At the GGA-PBE level, Eu2Pt (Pa-3, No. 205) shows a ρ_calc of 8.68 g/cm^3, a formation energy ΔEcp relative to the most competing phases of 59 meV/atom, a cohesive energy of 3.87 eV atom⁻¹ and a DOS at the Fermi level of 1.20 per eV per atom.

According to RPBE, Li2AuCl3 (R-3m, No. 166) (compare: mixture) has a RPBE equilibrium volume of 22.55 Å³ per atom and a RPBE formation energy of -1.256 eV atom⁻¹.

According to r²SCAN, UCr2B6 (Immm) has a G of 224 GPa and an E of 517 GPa.

At the GGA-PBE level, LiSrTe2 (P4/nmm, No. 129) shows an average volume per atom of 29.8 Å³ per atom.

According to HSE, Ca2AlAsO6 (P21/c) has a theoretical electronic band gap of 4.79 eV.

At the r²SCAN level, MgMnIrO6 (P312, No. 149) shows a magnetic moment per atom of 0.00 μ_B/atom.

According to r²SCAN, Hf4SiBi2 (I4/mcm, No. 140) has a ΔHf of -0.47 eV atom⁻¹.

According to HSE06+D3, Bi2TeSeI2 (Pmn2_1, No. 31) has a theoretical electronic band gap of 1.76 eV.

According to r²SCAN, Li5CrMn3Sb4 (Cm, No. 8) has a magnetic moment per atom of 0.00 μ_B/atom.

According to r2SCAN+U, AlVSi2O8 (C2, No. 5) has an average volume per atom of 17.4 Å³ per atom.

According to GGA-PBE, Nb2PSe2 (R-3m, No. 166) has a ΔHf of -0.84 eV atom⁻¹.

At the r2SCAN+rVV10 level, Sr2TlN (P63/mmc) shows a theoretical electronic band gap of 0.00 eV.

At the r2SCAN+rVV10 level, KCuSb2TeSe3 (Cmcm) shows a compression modulus of 42 GPa.

According to r2SCAN+U, NaMnCrF6 (P4_2nm, No. 102) has a ρ_calc of 3.58 g/cm^3 and a formation energy ΔEcp relative to the most competing phases of 6 meV/atom. Measurements on NaMnCrF6 (P321) find a density of 3.52 g/cm³ (single crystal).

According to r2SCAN+U, ferrous sulfate (P4_2/mmc, No. 131) has an average volume per atom of 20.1 Å³ per atom. In experiments on FeSO4 (Pnma), the volume is 11.81 Å³/atom (293 K, diffraction).

At the GGA-PBE level, calcium metaantimonate (P4_2/mnm, No. 136) shows an average volume per atom of 12.9 Å³ per atom. As measured, CaSb2O6 (P-31m) has a volume of 13.27 Å³/atom (294 K, diffraction).

According to r2SCAN+U+rVV10, Ti2O3 (Immm) has a ΔHf of -3.15 eV atom⁻¹. When Ti2O3 (R-3c) is measured, the formation enthalpy is -1520 kJ/mol (298 K).

At the GGA-PBEsol level, NaZnN (F-43m, No. 216) shows a ΔHf of 0.22 eV atom⁻¹.

At the r2SCAN+U level, Mn3OF5 (C2/m, No. 12) shows a spin polarisation of the current along its most favourable direction of 0.0 %, a maximal altermagnetic spin-splitting energy of 0.00 eV and an average AM spin splitting of 0.000 eV.

At the GGA-PBEsol level, Mg3Co8Ni12B6 (Fm-3m, No. 225) (remark: the magnetic order is undecided) shows a magnetic moment per atom of 0.27 μ_B/atom.

According to r2SCAN+rVV10, CuPt-ordered In2SbAs (R3m) has a ρ_calc of 5.64 g/cm^3, a formation energy ΔEcp relative to the most competing phases of 27 meV/atom, a cohesive energy of 3.04 eV atom⁻¹ and a DOS at the Fermi level of 0.01 per eV per atom.

At the GGA-PBE level, HfH3(BH4) (Pccm, No. 49) shows a ΔHf of -0.14 eV atom⁻¹.

According to r2SCAN+rVV10, LiCaC2N (P6_3mc, No. 186) has a ΔHf of -0.55 eV atom⁻¹.

According to r2SCAN+U, chromium borate (Pnma, No. 62) has a ρ_calc of 4.11 g/cm^3.